DFT results

We ran GLLB-SC on Cs1 F6 Rb1 Sn1 (space group #156) ((101̄0) plane strained biaxially by +2%, remaining dimensions unchanged) and found that its calculated E_gap is 9.59 eV.

When Al3 As2 Bi1 O12 (space group #5) is calculated with PBE0@PBE, the calculated E_gap is 4.24 eV.

When ordered PbGe₀.₅Si₀.₅O₄ (space group #6) is calculated with PBE, the calculated E_gap is 0.26 eV.

We ran r2SCAN0 on α-quartz BeF₂ and found that its calculated E_gap is 11.90 eV.

When C1 O4 Si1 (space group #216) is calculated with PBE, the calculated E_gap is 5.85 eV.

When CrVSe2Te2 (space group P-6m2) (+3% biaxial strain in the (0001) plane, other dimensions held) is calculated with PBE, the calculated E_gap is 0.00 eV.

When Cd2ZnS2Se (space group P3m1) (+3.6% uniaxial strain along [11-20], other dimensions held) is calculated with PBE, the calculated E_gap is 0.88 eV.

When Al2 In4 P3 Sb3 (space group #156) (ε_[0001] = +2.25%, uniaxial) is calculated with PBE+D3, the calculated E_gap is 0.00 eV.

We ran PBE on Al1 Ga1 In1 P3 (space group #156) and found that its calculated E_gap is 1.02 eV.

We ran PW91 on cubic perovskite RbZnF₃ (under biaxial strain of +1% in the (111) plane) and found that its calculated E_gap is 3.68 eV.

We ran PBEsol on a 2D sheet of Te2 W1 and found that its calculated E_gap is 0.00 eV.

When ordered HgS₀.₇₅Te₀.₂₅ (space group #156) is calculated with HSE06, the calculated E_gap is 0.00 eV.

When 18R-ZnS (space group R3m) is calculated with PBEsol+D3(BJ)+U, the calculated E_gap is 2.62 eV. In experiments on ZnS (β, zincblende, F-43m), the band gap is 3.84 eV.

When O5 Ta2 (space group #59) is calculated with PBE, the calculated E_gap is 2.30 eV. As measured, O5 Ta2 (phase not stated) has a band gap of 3.9 eV.

We ran PBE0@PBE on Ge2 N4 Si1 (space group #11) (ε_[001] = +3%, uniaxial) and found that its calculated E_gap is 4.65 eV.

We ran r2SCAN on Ge3 La1 Pd2 (space group #191) and found that its calculated E_gap is 0.00 eV.

When wurtzite AlSb ((0001) plane strained biaxially by +1.5%, remaining dimensions unchanged) is calculated with PBE0, the calculated E_gap is 2.05 eV. Experimentally, unstrained AlSb (phase not stated) has a band gap of 1.6 eV (indirect, approximate absorption edge, optical absorption).

When Au1 Li3 O1 (space group #221) is calculated with HSE06, the calculated E_gap is 1.01 eV.

When B1 Fe3 Ga1 (space group #221) (FM spin arrangement) is calculated with PBE, the calculated E_gap is 0.00 eV.

We ran r2SCAN on Os2 Si2 Th1 (space group #139) (ε_[001] = +1.5%, uniaxial) and found that its calculated E_gap is 0.00 eV.

When Li2ClBr (space group R-3m) (+0.75% shear strain between [1-100] and [0001]) is calculated with GW (G₀W₀@PBE), the calculated E_gap is 7.35 eV.

When orthorhombic tridymite (SiO₂) (space group #20) is calculated with HSE06@PBE, the calculated E_gap is 7.42 eV. When SiO2 (α-quartz, P3121) is measured, the band gap is 8.9 eV.

We ran r2SCAN on Al2 Ga1 O6 Sc1 (space group #8) (same cell size and shape as GdGaAl₂O₆) and found that its calculated E_gap is 3.79 eV.

We ran GW (G₀W₀@PBE) on B4 MgO and found that its calculated E_gap is 5.67 eV. Experimentally, MgO (phase not stated) has a band gap of 7.8 eV (bulk value, approximate).

When layered perovskite Sr₂TiO₄ ((110) plane strained biaxially by +2%, remaining dimensions unchanged) is calculated with LAK, the calculated E_gap is 2.49 eV. As measured, unstrained Sr2TiO4 (Ruddlesden-Popper n=1 layered perovskite, tetragonal, I4/mmm) has a band gap of 3.33 eV (powder, UV-Vis diffuse reflectance).

When O8 Si3 Zr1 (space group #143) (ε_[0001] = +1.6%, uniaxial) is calculated with HSE06@PBE, the calculated E_gap is 6.70 eV.

When ordered Mg₃P₀.₅As₁.₅ (space group #166) is calculated with PBEsol, the calculated E_gap is 0.61 eV.

When Ga2 In1 O6 Y1 (space group #146) is calculated with GW (G₀W₀@PBE), the calculated E_gap is 4.05 eV.

We ran PBE on Cl2 H4 Mg1 O2 (space group #12) (shear strain of +2.25% between the [001] and [010] directions) and found that its calculated E_gap is 5.33 eV.

When ordered Ge₀.₅₆₂₅Si₀.₄₃₇₅ (space group #8) is calculated with r2SCAN, the calculated E_gap is 0.70 eV.

We ran HSE06@PBE on Ba1 Cs1 I3 (space group #62) (ε_[001] = -0.75%, uniaxial) and found that its calculated E_gap is 4.71 eV.

We ran r2SCAN on a sheet of TaRe2S5Se (+2.4% uniaxial strain in its plane, at right angles to a shortest lattice vector, other dimensions held) and found that its calculated E_gap is 0.00 eV.